crystal  symmetry  system  theory  remark  average volume per atom [Å^3/atom]  measured
TiO₂  P2₁/c, No. 14  -  PET-OMat-S+D3(BJ) (machine-learned potential)  -  25  TiO2 (P42/mnm): volume 10.39 Å³/atom (diffraction)
Rb₂NaAgTiSe₄  C222, No. 21  at 8 GPa  SevenNet-l3i5 (machine-learned potential)  -  25  -
CaGa₂Se₂Te₂  Cccm, No. 66  -  DFT (PBEsol)  -  28  -
Sr₂P₂O₂S₃  C2/m, No. 12  -  r2SCAN+rVV10  -  19  -
HfZrPtSe₆  P3m1, No. 156  (0001) in-plane biaxial strain of +0.5%  rVV10  -  25  -
KBaAs  F-43m  -  WC  -  38  -
InGaAl₂N₄  R3m, No. 160  -  SCAN+rVV10  -  12  -
La₆MnZnN₂  I4/mmm, No. 139  -  HSE03  doubtful  26  -
AlInO₂  I4mm, No. 107  -  PBEsol+D3(BJ)-ATM  -  15  -
LiH  R3m, No. 160  (0001) in-plane biaxial strain of -1.5%  DFT-LDA  -  7  unstrained LiH (Fm-3m): volume 8.45 Å³/atom (diffraction)
TiW2Mo2C5  P3m1  -  OFR2  -  10  -
TeSe₂  R3̄m, No. 166  -  optB88-vdW  -  29  -